* hcp Au: GGA-PBEsol (remark: without LO-TO splitting) highest Γ-point phonon frequency 145 cm⁻¹
* rhombohedral Hg4 Mg1 Se2 Te3 in R3m: r²SCAN (remark: without LO-TO splitting) highest Γ-point phonon frequency 260 cm⁻¹
* 15R-SiC, +1.6% biaxial strain in the (11-20) plane, other dimensions held: GGA-PBEsol (remark: without LO-TO splitting) highest Γ-point phonon frequency 887 cm⁻¹; vs observed: unstrained SiC (15R, R3m): highest zone-centre phonon 965 cm⁻¹ (Raman)
* trigonal Cd3 Hg1 S2 Te2 in P3m1, -1% uniaxial strain along [0001]: MACE-MPA-0 (machine-learned potential) (remark: without LO-TO splitting) highest Γ-point phonon frequency 248 cm⁻¹
* orthorhombic Hg1 I1 in Cmme: r²SCAN+D3(BJ) (remark: doubtful: it relaxed to a cell whose proportions differ from the given one's by over 8%; without LO-TO splitting) highest Γ-point phonon frequency 138 cm⁻¹; vs observed: Hg1 I1 (I4/mmm): highest zone-centre phonon 194 cm⁻¹ (Raman and infrared spectroscopy)
* rhombohedral Al5 N1 P3 Sb1 in R3m: SevenNet-0 (machine-learned potential) (remark: without LO-TO splitting) highest Γ-point phonon frequency 600 cm⁻¹
* hexagonal F1 Li1 in P63/mmc: r²SCAN (remark: without LO-TO splitting) highest Γ-point phonon frequency 452 cm⁻¹; vs observed: F1 Li1 (Fm-3m): highest zone-centre phonon 305.2 cm⁻¹
* tetragonal As4 Cd1 Ge2 Mg1 in I-4, at 3 GPa: HSE (remark: without LO-TO splitting) highest Γ-point phonon frequency 316 cm⁻¹
* bismuthinite (Bi2S3) in Pnma, +2.4% shear strain between [010] and [100]: r²SCAN+D3(BJ) (remark: without LO-TO splitting) highest Γ-point phonon frequency 307 cm⁻¹
* Al2SnSe in I-42d: r²SCAN (remark: without LO-TO splitting) highest Γ-point phonon frequency 347 cm⁻¹
* orthorhombic Au1 K3 O2 in Ibam: GGA-PBEsol (remark: without LO-TO splitting) highest Γ-point phonon frequency 497 cm⁻¹
* orthorhombic Al3 Ga2 In1 Sb6 in Pmm2: GGA-PBEsol (remark: without LO-TO splitting) highest Γ-point phonon frequency 322 cm⁻¹
* ilmenite-type ZnGeO3 in R-3: GGA-PBEsol (remark: without LO-TO splitting) highest Γ-point phonon frequency 676 cm⁻¹
* rhombohedral Ga1 S1 in R-3m, +2.25% shear strain between [11-20] and [0001]: LDA (remark: without LO-TO splitting) highest Γ-point phonon frequency 368 cm⁻¹; vs observed: Ga1 S1 (3R rhombohedral R-3m): highest zone-centre phonon 362 cm⁻¹ (film, Raman)
* rhombohedral Ge1 S4 Sc2 in R3m: rVV10 (remark: without LO-TO splitting) highest Γ-point phonon frequency 349 cm⁻¹
* monoclinic Br6 Hf1 K2 in C2/m: GGA-PBEsol (remark: without LO-TO splitting) highest Γ-point phonon frequency 200 cm⁻¹
* orthorhombic Os1 Pt5 in Cmmm: GGA-PBEsol (remark: without LO-TO splitting) highest Γ-point phonon frequency 193 cm⁻¹
* monoclinic Hg1 Pb2 S5 Sn2 in Cm: GGA-PBEsol (remark: without LO-TO splitting) highest Γ-point phonon frequency 310 cm⁻¹
* tetragonal Hg2 Mg1 Te4 Zn1 in P-4m2: r²SCAN (remark: without LO-TO splitting) highest Γ-point phonon frequency 270 cm⁻¹
* brookite TiO2, +6.75% shear strain between [100] and [001]: GFN1-xTB (tight binding) (remark: without LO-TO splitting) highest Γ-point phonon frequency 749 cm⁻¹; vs observed: unstrained TiO2 (rutile, P42/mnm): highest zone-centre phonon 826 cm⁻¹ (B2g, highest Raman-active mode)
* monoclinic Ge2 Ru1 in C2/m, at 20 GPa: HSE (remark: without LO-TO splitting) highest Γ-point phonon frequency 403 cm⁻¹
* tetragonal Fe2 Mo1 Rh1 in I4/mmm: GGA-PBEsol (remark: without LO-TO splitting) highest Γ-point phonon frequency 250 cm⁻¹
* trigonal In2 S3 Y1 in P-3m1, on the lattice of YSc2S3: r²SCAN (remark: without LO-TO splitting) highest Γ-point phonon frequency 287 cm⁻¹
* AlBAs2 in R3m, at 5 GPa: CHGNet 0.3.0 (machine-learned potential) (remark: without LO-TO splitting) highest Γ-point phonon frequency 540 cm⁻¹